NaTaB₂O₆ [No. 148] | r²SCAN, on the structure from r²SCAN | ε∞ (r2SCAN): 3.30
Li₃RbBr₄ [No. 121] | r²SCAN | ΔHf: -1.76 eV/atom
TiLa₃Sb₅ [No. 193] | PBEsol, at 300 K with vibrations | PBEsol volume at 300 K including vibrational effects: 26.98 Å3/atom
La3Ge3Cl2 [C2/m] | r²SCAN+rVV10, from the Fermi surface | average unscreened plasma frequency: 1.86 eV
AgOCN [P21/m] | r²SCAN+rVV10 | mean atomic volume: 14.0 Å3/atom [expt.: volume = 14.89 Å³/atom (diffraction)]
Zn₂Mg₃La [No. 191] | PBEsol | crystal density: 4.33 g/cm³ | total DOS at the Fermi energy: 0.49 per eV per atom
PbTeO₃ [No. 9] | r²SCAN | magnetization M: 0.00 μB per atom
IrLaSrN₂ [No. 107] | r²SCAN | maximum local magnetic moment: 0.54 μB | saturation magnetization: 0.00 T | absolute value of the spin polarization at EF: 0.0 % | magnetic energy difference ΔE = E_other − EFM (lowest-energy other order): -78 meV per magnetic atom
Li10Hf2MoN8 [P21/m] | r²SCAN | r2SCAN high-frequency relative permittivity: 5.50
Sn₄BaTe₅ [No. 87] | r²SCAN+rVV10 | ΔHf: -0.60 eV/atom
InCdLiS₂ [No. 156] | HSE06 | calculated minimum direct energy gap: 1.67 eV | crystal density: 4.09 g/cm³ | decomposition energy (negative if stable): 135 meV/atom
SnInCaH [No. 156] | HSE06 | calculated minimum direct energy gap: 1.52 eV
TiLi₈S₆ [No. 185] | HSE06 | calculated VBM–CBM gap: 3.49 eV
Sr2Pd4P3 [I-4m2] | r²SCAN | plasma energy ħω_p (r2SCAN): 3.35 eV | 300 K resistivity of 8-nm-wide square nanowires calculated with the r²SCAN functional: 43.3 uOhm cm | ρph(77 K) from Ziman's formula with r2SCAN: 6.62 uOhm cm | r2SCAN phonon-limited TCR at 300 K: 0.367 % per K | τ_Drude (300 K, r2SCAN): 10.6 fs | ρ_max/ρ_min over crystal directions in r2SCAN: 3.51
PtPbI₆ [No. 15] | HSE06 | calculated minimum direct energy gap: 1.09 eV
dolomite-type SrSnB₂O₆ | HSE06 | mean atomic volume: 11.9 Å3/atom [expt.: volume = 11.82 Å³/atom (diffraction)]
SnCd₂Lu [No. 123] | r²SCAN+rVV10, from the optical spectrum | plasma frequency ωp of the free electrons: 5.79 eV
Ga₃La₄ [No. 220] | a learned potential, quasi-harmonic to first order, on a structure that the potential relaxed and DFT didn't | linear thermal expansion coefficient αc at 300 K calculated with a machine learning interatomic potential: 12.2 ppm/K
Mn3GeSeS3 [R3m] | r²SCAN+rVV10 | ΔHf: -0.80 eV/atom
AlBaSi₃ [No. 107] | r²SCAN | G-modulus: 33 GPa | modulus of elasticity: 84 GPa
RbCdCO₃F [No. 187] | r²SCAN | calculated minimum direct energy gap: 2.43 eV [expt.: optical gap = 5.05 eV (powder, diffuse reflectance)]
AlSe₂H [No. 6] | HSE06 with spin-orbit coupling | HSE06 valence-band-edge Rashba constant: 0.50 eV Å | HSE06 overall share of conduction-band-edge spins along a single axis: 96 % | Eg^dir − Eg (HSE06+SOC): 0.17 eV | HSE06-calculated overall uniaxial share of spin polarisation at the valence band edge: 95 % | valence-band-edge valley splitting calculated with HSE06: 0.000 meV
Ga₂InLu [No. 123] | r²SCAN | mean atomic volume: 20.0 Å3/atom
Li₂CN₂ [No. 139] | r²SCAN+rVV10 | calculated minimum direct energy gap: 3.93 eV